When InGa7Sb8 [R3m] is calculated with HSE06, the theoretical band gap is 0.47 eV.
When TiRh3In2 [P4/mmm] is calculated with HSE12s, the theoretical band gap is 0.00 eV.
We ran r2SCAN on Ca2MgIn3Zn4 [C222] and found that its density of states within about 0.4 eV of the Fermi level is 0.387 states/eV per atom and its highest zone-centre vibration of the computed cell is 248.2 cm⁻¹.
When Ga4AlN3As2 [Imm2] is calculated with LDA, the density of states within about 0.2 eV of the Fermi level is 0.061 states/eV per atom.
We ran HSE06 on SrCaSn2Te3S [Pm] (remark: doubtful) and found that its electron effective mass is 0.29 electron masses.
We ran HSE06 on Sb3Se2 [R-3m] ((0001) plane strained biaxially by -3.6%) and found that its density of states within about 0.2 eV of the Fermi level is 0.495 states/eV per atom and its mean in-plane stress, positive in tension is -2.674 GPa.
We ran PBEsol on Ru3Sn2Si [Cmmm] and found that its lowest optical phonon at the zone centre (negative if imaginary) is 55.56 cm⁻¹.
We ran PET-OMat-S (machine-learned potential) on BaSr2CdTe4 [Cmmm] (remark: without LO-TO splitting) and found that its highest zone-center phonon is 137 cm⁻¹.
When BiAsSe3 [R3m] (at 3 GPa) is calculated with r2SCAN+rVV10, the volume is 24.3 Å³ per atom.
When Sc6BCSn2 [Fm-3m] is calculated with PBEsol, the formation energy is -0.76 eV per atom.
We ran LDA on Sn2Pt2S7Te [Cm] (+5.4% shear strain between [001] and [010]) and found that its theoretical band gap is 0.35 eV.
When Cd2ZnS2Te [P3m1] is calculated with M11, the theoretical smallest direct gap is 4.923 eV.
We ran r2SCAN on CaF2 [Fm-3m] (remark: without LO-TO splitting) and found that its highest zone-center phonon is 328 cm⁻¹. Experimentally, it has a highest zone-centre phonon of 323 cm⁻¹ (fluorite, single crystal, 300 K, Raman spectroscopy).
When zinc-blende HgS is calculated with vdW-DF-cx+U, the highest zone-centre vibration of the computed cell is 267.6 cm⁻¹.
When Cs2GeF2Cl4 [I4/mmm] (at 4 GPa) is calculated with r2SCAN (remark: without LO-TO splitting), the highest zone-center phonon is 568 cm⁻¹.
When ScLaPt2Al2 [P-3m1] (at 8 GPa) is calculated with r2SCAN, the lowest optical phonon at the zone centre (negative if imaginary) is 80.56 cm⁻¹.